Compound  Symmetry  System  Method  Remark  Result  measured
GeVTe6  C2  -  DFT (r2SCAN)  -  V/N 36.4 A^3/atom  -
YbNiSb  F-43m  -  r²SCAN+rVV10  the magnetic order is undecided  net magnetic moment μ 0.00 Bohr magnetons per atom  -
BaGeO3  P6_3/mmc  -  r²SCAN+rVV10  -  ΔEf -2.46 eV atom⁻¹  -
In7Te10  R32  I_i  the study of a defect (r²SCAN+rVV10, against HSE06's band edges)  -  defect formation energy E_f (EF at midgap, most favorable chemical potentials) 1.40 eV; interstitial formation energy at mid-gap (elemental reference) 0.34 eV  -
BaSr3Ca4Co4P8O32  P1  -  r²SCAN+U  -  net magnetic moment μ 0.00 Bohr magnetons per atom  -
ScBr  R-3m  -  r²SCAN+D4  the magnetic order is undecided  net magnetic moment μ 0.42 Bohr magnetons per atom  -
C6H4SBr2  P2_1/c  -  r²SCAN+rVV10  -  mass density 2.39 g/cm^3; energy relative to the most stable decomposition products 192 meV per atom; E_coh 4.69 eV atom⁻¹  -
Ba2CuScO4  P4/mmm  -  DFT (r2SCAN)  -  surface oxygen vacancy formation energy 4.65 eV  -
Ca6ZrO8  Fm-3m  -  a hybrid's calculation of manganese's light (HSE06 ΔSCF on r²SCAN+U's structure, scaled to measurement)  -  emission energy Eem of Mn²⁺ 2.101 eV  -
Au2Cs3Br11  P2_1/c  -  r²SCAN+rVV10  -  mass density 5.01 g/cm^3; energy relative to the most stable decomposition products -7 meV per atom; E_coh 2.59 eV atom⁻¹  -
PdSi31B16P16  C2  -  DFT (r2SCAN)  -  mass density 2.80 g/cm^3; energy relative to the most stable decomposition products 83 meV per atom; E_coh 4.89 eV atom⁻¹  -
X2-Y2SiO5  C2/c  -  evGW0  -  calculated VBM–CBM gap 7.59 eV  optical gap = 6.69 eV (8 K)
Sn3Ag4Se8  R-3m  -  r²SCAN+rVV10  -  shear modulus 13 GPa; modulus of elasticity in tension 36 GPa  -
Rh4La2SrGe3  P-4m2  -  DFT (r2SCAN)  -  net magnetic moment μ 0.00 Bohr magnetons per atom  -
AlLiCl4  P2_1/c  -  DFT (r2SCAN)  -  ΔEf -1.91 eV atom⁻¹  -
Ir2Ge3  R-3c  -  DFT (r2SCAN)  -  mass density 11.09 g/cm^3; energy relative to the most stable decomposition products 78 meV per atom; E_coh 5.40 eV atom⁻¹; DOS at the Fermi level 0.61 per eV per atom  -
ZnEuGe  P6_3/mmc  -  r²SCAN+rVV10  -  maximum local magnetic moment 6.80 μ_B; μ_0M_s 1.22 T; magnitude of the spin polarization at the Fermi level 95 %; energy of the lowest non-ferromagnetic order relative to the ferromagnetic state 36 meV per magnetic atom  saturation moment per atom = 2.333 μB (hexagonal ZrBeSi-type, single crystal, in a saturating field, 1.8 K, SQUID magnetometry)
ε-SnAg3  -  Ne_i  DFT (r2SCAN)  with the framework broken  E_bind (single Ne interstitial) -3.14 eV  -
SnBe2GeP4  I-4  -  a search for surface states (r²SCAN)  may differ on a face or cut of like energy  calculated surface electronic gap from a semilocal exchange-correlation functional 0.60 eV  -
CrErF6  P312  -  r²SCAN+U  -  V/N 13.5 A^3/atom  -
BiNiVO5  P-1  (10-1) surface  r²SCAN+U  -  surface energy 0.68 J/m2  -
Au2Hf  I4/mmm  (211) surface plane  DFT (PBEsol)  -  work function 4.66 eV  -
Pd8Si  I4/mmm  (301) surface plane  DFT (r2SCAN)  -  work function 5.05 eV  -
SnTi8Ca7O24  I-4m2  -  hybrid DFT (HSE06)  -  calculated band gap with SOC 2.71 eV; mass density 4.32 g/cm^3; energy relative to the most stable decomposition products 48 meV per atom  -